Computed values

SevenNet-l3i5 (machine-learned potential) gives Ti3SrBa2O9 (#65) (remark: without LO-TO splitting) a highest Γ-point phonon frequency of 704 1/cm.
PET-MAD-S 1.6 (machine-learned potential) predicts that ordered Ga0.8Al0.2N (#166) has a G_Hill of 158.3 GPa, a Young's modulus (Voigt–Reuss–Hill average) of 392.5 GPa, an elastic modulus C11 of 518.6 GPa, an elastic modulus C12 of 143.1 GPa, an elastic modulus C13 of 91.83 GPa and an elastic modulus C33 of 570.6 GPa.
PET-OMat-S (machine-learned potential) predicts that CoSb6Se2 (#189) has a wavenumber of the lowest-lying optical phonon at the Brillouin zone centre (negative if imaginary) of -89.52 1/cm.
PBE0@PBE predicts that K3TaO8 (I-42m) (+0.8% biaxial strain in the (001) plane) has a computed lowest direct band-gap energy E_dir of 6.483 eV.
LDA predicts that Ta2O5 (Cmmm) (-1% uniaxial strain along [010]) has a mean atomic volume of 13 A^3/atom. When unstrained Ta2O5 (Pmmm) is measured, the volume is 12.73 Å³/atom (diffraction).
PBE predicts that NiAs-type CuSn (#194) has an a of 4.201 Å, a cell length c of 5.070 Å, a D_calc of 7.810 g/cm³, an average distance from each atom to its closest neighbor of 2.636 Å, a minimum distance from Sn to its nearest neighbors of 2.737 Å and a distance from Sn to its farthest first-shell neighbor of 2.737 Å. Experimentally, it has a = 4.198, c = 5.096 Å (NiAs type, 298 K).
PBE predicts that W4Ta4SiCN4 (#21) (on the lattice of Ta4Nb4SiCN4) has a density of states within about 0.4 eV of the Fermi energy of 0.481 states/eV per atom.
PBE predicts that Zn2GeSiN4 (#7) (+1% biaxial strain in the (100) plane) has a conduction-band effective mass of 0.24 mₑ.
PBE+U gives InCuO2 (#99) a density of states within about 0.2 eV of the Fermi energy of 0.331 states/eV per atom.
PBE predicts that TiN (#194) (+2% uniaxial strain along [11-20]) has a density of states within about 0.2 eV of the Fermi energy of 0.542 states/eV per atom.
HSE06 gives Rb2ZnCoCl6 (P-3m1) a net spin moment of 0.3 μ_B/atom.
PBE gives ordered CuTe0.5Se0.5 (#187) (-3% biaxial strain in the (0001) plane, other dimensions held) (remark: without LO-TO splitting) a highest Γ-point phonon frequency of 182 1/cm.
PBEsol predicts that H2CdGeO4 (Pm) (remark: without LO-TO splitting) has a highest Γ-point phonon frequency of 2214 1/cm.
HSE06@PBE gives Ru2Ge3 (P-4c2) a computed lowest direct band-gap energy E_dir of 0.815 eV. In the lab, it shows a band gap of 0.34 eV (high-temperature, thermal gap).
PBE predicts that a sheet of Zr2Mo2Te3Se5 has an average distance from each atom to its closest neighbor of 2.648 Å, a thickness between the outermost atoms of 3.929 Å, an a of 7.176 Å, a lattice parameter b of 12.41 Å and an average nearest-neighbor distance at the 6-coordinate Mo site of 2.644 Å.
SevenNet-l3i5 (machine-learned potential) gives Nb2KRbO6 (#123) (+1.6% uniaxial strain along [001]) a mean atomic volume of 14 A^3/atom.